monoclinic Ni4ReMo(100) [C2/m], 7.6 Å thick layer
functional: PBE
mean nearest-neighbour distance: 2.512 angstrom
slab thickness between the outermost nuclei: 6.226 angstrom
shortest nearest-neighbor distance: 2.501 angstrom

orthorhombic Ta2O5 [Cmmm]
functional: vdW-DF-cx
average volume per atom: 13.9 Å3/atom
experimental value: Ta2O5 (Pmmm): volume 12.73 Å³/atom (diffraction)

orthorhombic Ga2TaScAs2 [F222]
functional: PBE+rVV10L
mean density of states in a window of roughly ±0.2 eV centred on EF: 0.396 states/eV per atom

BAl2P2As [Imm2], (100) surface, 5.5 Å film
functional: PBE+D3(BJ)
remark: doubtful: it includes the strain energy of another functional's geometry
surface formation energy: 1.21 J/m2